Computed values

crystal, space group, system, functional, theoretical E_g [eV], expt.
Fe5Ag4Ni, Pmmm, -, HISS, 0.00, -
CrSi2-type Ge2Ta, -, "(0001) slab, thickness t = 9.0 Å", r2SCAN meta-GGA, 0.00, "bulk Ge2Ta (C40, P6222): band gap 0 eV (a metal, no gap)"
RhPdO2, R-3m, "(10-10) surface, 5.2 Å film", HSE06 hybrid DFT, 0.00, "bulk RhPdO2 (R-3m): band gap 0 eV (metallic, no gap)"
Au3In2Sb (gold indium antimonide), Cmcm, "(010) slab, thickness t = 3.7 Å", HSE06 hybrid DFT, 0.00, -